First-principles data

derived from a Pourbaix diagram (r2SCAN, with tabulated energies of ions and oxides) gives NiTeI in #131 a maximum Pourbaix decomposition energy per Ni atom at pH 0 from −0.2 to 0.2 V of 1.43 eV. derived from a Pourbaix diagram (r2SCAN, with tabulated energies of ions and oxides) gives NiAsSe in #198 a maximum Pourbaix decomposition energy per Ni atom at pH 0 from −0.2 to 0.2 V of 0.83 eV.